First-principles data

HSE12 run on NbPtAl (space group F-43m, #216) finished: calculated band gap = 0.91 eV
DFT-PBEsol run on RbAu2PS4 (space group I222, #23), on the lattice of RbAu2PSe4 finished: calculated band gap = 1.38 eV
DD-PBE0 run on ordered Al0.5Ga0.5Se (space group Cm, #8) finished: calculated band gap = 2.54 eV
DD-r2SCANH run on chalcopyrite magnesium silicon arsenide, -0.8% biaxial strain in the (100) plane finished: calculated band gap = 1.91 eV [experimental value: unstrained MgSiAs2 (I-42d): optical gap 1.83 eV (at an unstated temperature)]
DFT-r2SCAN run on ordered Al0.25Ga0.75N (space group Pmm2, #25) finished: calculated band gap = 2.72 eV [experimental value: Al0.25Ga0.75N (alloy, P63mc): band gap 3.95 eV (film, 106 nm, 300 K, spectroscopic ellipsometry)]
DFT-HSE06 run on Hf3GeO8 (space group Immm, #71) finished: calculated band gap = 3.98 eV
DFT-r2SCAN run on Ca2LaYZn2 (space group Pm, #6) finished: calculated band gap = 0.00 eV
DFT-HSE06 run on Mn2NiPt9 (space group P-3m1, #164), +0.8% biaxial strain in the (0001) plane finished: calculated band gap = 0.00 eV
DFT-HSE06 run on AlB2-type scandium diboride, -0.8% biaxial strain in the (0001) plane finished: calculated band gap = 0.00 eV [experimental value: unstrained ScB2 (P6/mmm): band gap 0 eV (a metal, no gap)]
SOGGA run on K2AcLaO4 (space group P2/m, #10) finished: calculated band gap = 3.31 eV
DFT-r2SCAN run on Zn6Se2Te3S (space group P1, #1) finished: calculated band gap = 1.50 eV
LC-ωPBE run on Ga2BP3 (space group Cmc21), -1.5% uniaxial strain along [010] finished: calculated band gap = 6.11 eV
DFT-HSE06 run on Ga2Al5As5Sb2 (space group R3m, #160) finished: calculated band gap = 0.88 eV
DFT-PBEsol run on Sb2GeTe4 (space group C2/m) finished: calculated band gap = 0.00 eV
TPSS run on MnIr3 (space group Pm-3m) finished: calculated band gap = 0.00 eV
DFT-HSE06 run on Si3Te4 (space group R-3m, #166) finished: calculated band gap = 0.00 eV